First-principles data

formula	symmetry	case	functional	remark	result	experiment
Ru2Pt	R32	palladium-on-ruthenium substitution (next to 6 Pt and 6 Ru), 1/16 substitution	DFT-PBEsol	-	substitution energy 0.50 eV	-
Si2GeN4	P2_1/m	carbon-on-nitrogen substitution (site 4 of 4), 1/16 substitution	DFT (r2SCAN)	-	net spin moment of the cell 1 μB; largest spin moment on one atom 0.398 μB	-
Ag	-	(001) facet, slab thickness = 12.4 Å	DFT (LDA)	-	density of states within about 0.2 eV of the Fermi level 0.275 states/eV per atom	-
Mg3ZnO4	R-3m	(11-20) facet, slab thickness = 4.5 Å	DFT (r2SCAN)	-	electron affinity 3.26 eV	-
ScNbS2Se2	C2/m	-	PBE+D3(BJ)	-	density of states within about 0.2 eV of the Fermi level 0.218 states/eV per atom	-
GeSb2Se2Te2	R3m	sheet, 1 layer	rev-vdW-DF2	doubtful	ionization potential 4.80 eV	-
B20 PtAl	P2_13	-	DFT-PBEsol	doubtful: it includes the strain energy of another functional's geometry	formation energy -1.04 eV/atom	formation enthalpy -47.95 kcal/mol (298 K)
Mg2GeSe4	C2	-	PET-OMat-S (machine-learned potential)	-	volume 27.0 Å³/atom	-
SnSiGe2O8	Pmmm	-	MACE-MPA-0 (machine-learned potential)	-	bulk modulus 207 GPa	-
BiAlS3	P3m1	-	PBE+D3(BJ)	-	volume 23.6 Å³/atom	-
SrCl2	P-62m	-	PBE+D4	doubtful: the cell isn't fully relaxed	calculated band gap 4.92 eV	SrCl2 (Fm-3m): band gap 7.5 eV (Cl K and L2)
TiNbO4	Cmmm	(010) facet, slab thickness = 10.1 Å	DFT-PBE	doubtful: it includes the strain energy of another functional's geometry	surface energy 0.56 J/m2	-
GeCrTe3	-	aluminum-on-chromium substitution in a sheet, 16.7% Al-doped	DFT-PBEsol	-	calculated widest gap near the Fermi level 0.389 eV; calculated gap between filled and empty levels 0.389 eV	-
MgAl4	C2/m	-	PET-OMAD-S (machine-learned potential)	-	bulk modulus 71 GPa	-
Mg5ZnO6	Cmmm	-	DFT-PBEsol	-	lattice constant a 4.221 Å; lattice constant b 12.67 Å; lattice constant c 4.221 Å	-
alpha-quartz GeO2	-	(0001) facet, slab thickness = 19.0 Å	DFT-PBEsol	-	mean distance to the nearest neighbour 1.749 Å; distance between the film's outermost nuclei 16.44 Å; shortest distance between two atoms 1.738 Å	-